First-principles data

formula; symmetry; case; method; remark; result; experiment
Ac₂ZnSn intermetallic; Fm3̄m; under biaxial strain of -1% in the (001) plane; DFT (r2SCAN); without LO-TO splitting; highest Γ-point phonon frequency 113 cm-1; -
rhombohedral Al4C3; R-3m; -; WC; -; electron effective mass m* 0.34 m_0; -
AgCd intermetallic; Pm3̄m; -; CHGNet 0.3.0 (machine-learned potential); -; mean atomic volume 19.6 A^3/atom; volume 18.46 Å³/atom (diffraction)
cubic TiS2; Fd-3m; +0.75% biaxial strain in the (001) plane; DFT (PBE); without LO-TO splitting; highest Γ-point phonon frequency 365 cm-1; -
sodium zinc germanide Na₂ZnGe; Cmcm; -; DFT (LDA); -; calculated energy band gap 0.00 eV; -
alpha-OSn; -; under biaxial strain of +1.6% in the (001) plane; PBE+D3(BJ); -; "strain energy 4.105 meV per atom; mean in-plane stress (negative in compression) 2.493 GPa"; -
indium gallium sulfide In₃GaS₆; R3; -; HSE06@PBE; -; calculated minimum direct energy gap 1.206 eV; -
tungsten molybdenum telluride WMoTe₄; -; ultrathin sheet; PBEsol+SOC; -; work function Φ 4.44 eV; -
cobalt silver telluride CoAgTe₄; P2/m; (001) plane strained biaxially by +1.5%, remaining dimensions unchanged; DFT (LDA); -; density of states within about 0.2 eV of the Fermi energy 0.563 states/eV per atom; -
IrCo₇ intermetallic; P6̄m2; under biaxial strain of +1.5% in the (0001) plane; DFT (PBEsol); -; "cell parameter a 2.568 Å; c 15.83 Å; ρ 11.11 g/cm3; average nearest-neighbor distance 2.447 Å; minimum first-shell distance around Ir 2.568 Å; maximum distance from Ir to its first-shell neighbors 2.588 Å"; -
hafnium tin sulfide Hf₃SnS₈; P3̄m1; (0001) plane strained biaxially by +3%, remaining dimensions unchanged; PBE0@PBE; -; calculated energy band gap 2.49 eV; -
B1 INa; -; -; GW (G₀W₀@LDA); -; calculated minimum direct energy gap 5.671 eV; band gap 5.9 eV
In₄NP₂Sb; P4̄m2; +4.5% shear, axes [001] and [100]; DFT (r2SCAN); -; "strain energy 5.805 meV per atom; shear stress σ_s 1.666 GPa"; -
SrCeO3; P3m1; -1% biaxial strain in the (0001) plane; PBEsol+U; doubtful; orientationally averaged effective hole mass (harmonic average) 3.471 m_0; -
NaHF2; R-3m; -; DFT (PBE); -; "cell parameter a 3.535 Å; c 13.87 Å; ρ 2.058 g/cm3; average nearest-neighbor distance 1.448 Å"; a = 3.5 Å (F5_1 type), density 2.14 g/cm³
gallium aluminum arsenide Ga₅AlAs₆; Cm; under biaxial strain of +0.75% in the (001) plane; GFN1-xTB (tight binding); -; mean atomic volume 23.9 A^3/atom; -
titanium vanadium carbide TiVC₂; R3̄m; -; PET-OMat-S (machine-learned potential); -; ΔH_f -0.69 eV atom⁻¹; -
cadmium chloride CdCl₂; Fm3̄m; -; GW (G₀W₀@PBE); -; calculated energy band gap 3.01 eV; CdCl2 (phase not stated): band gap 6.7 eV (35 K, approximate, onset of interband transition above exciton peak, reflectance)
gallium niobium carbide GaNbC₂; P6₃mc; under biaxial strain of +1.5% in the (112̄0) plane; DFT (PBEsol); without LO-TO splitting; highest Γ-point phonon frequency 774 cm-1; -
LiS₂Sb; C2/c; uniaxially strained by +1.6% along [010], zero transverse strain; SevenNet-0 (machine-learned potential); -; "strain energy 0.587 meV per atom; applied uniaxial stress (σ > 0 for tension) 0.513 GPa"; -
CuO₆Pb₂Te; I4/m; (001) plane strained biaxially by +2%, remaining dimensions unchanged; PBE+U; doubtful; orientationally averaged effective hole mass (harmonic average) 0.812 m_0; -
Cu₃GeO₄; Cm; -; rev-vdW-DF2; -; Cu-site bond length averaged over the 4 nearest neighbours 2.017 Å; -
Al₃In₃N₅P; P3m1; (0001) plane strained biaxially by +1.5%, remaining dimensions unchanged; optB88-vdW; -; calculated energy band gap 0.00 eV; -
CSi₁₁; Pm; (001) plane strained biaxially by +1%, remaining dimensions unchanged; DFT (r2SCAN); -; "density of states within about 0.4 eV of the Fermi energy 0.042 states/eV per atom; strain energy 2.802 meV per atom; mean in-plane stress (negative in compression) 2.443 GPa"; -
yttrium indium nitride YInN₂; P3m1; -; DFT (PBEsol); -; "elastic stiffness c33 103.8 GPa; elastic stiffness c44 43.36 GPa; Poisson's ratio (Voigt–Reuss–Hill average) 0.360; polycrystalline longitudinal sound velocity 5.246 km s⁻¹; polycrystalline transverse sound velocity 2.452 km s⁻¹; Debye temperature Θ_D from the average sound velocity 321.0 K"; -
copper arsenide Cu₅As; R32; -; DFT (PBEsol); -; mean atomic volume 12.3 A^3/atom; -
GeBiSb3Te7; P3m1; -; HSE06@PBE; doubtful: the step to a band edge, which was taken from another method's bands, may not hold here; calculated minimum direct energy gap 0.402 eV; -
MgHg3S2Se2; Cm; -; DFT (PBEsol); -; ΔH_f -0.44 eV atom⁻¹; -
BaPdAgIn₂ intermetallic; I4mm; -; SevenNet-0 (machine-learned potential); -; lowest zone-center optical phonon frequency (negative if imaginary) 44.92 cm-1; -
BLiS₂; P3m1; -; SevenNet-l3i5 (machine-learned potential); -; mean atomic volume 15.0 A^3/atom; -
magnesium yttrium telluride MgY₂Te₄; P6̄m2; -; DFT (LDA); -; lowest zone-center optical phonon frequency (negative if imaginary) 26.62 cm-1; -
rubidium niobium oxide Rb₃NbO₈; I4̄2m; -; DFT (r2SCAN); -; "lowest zone-center optical phonon frequency (negative if imaginary) 41.82 cm-1; orientationally averaged electronic relative permittivity ε_r,∞ 2.669; mean long-wavelength refractive index 1.634; birefringence Δn (n_e − n_o) -0.001"; -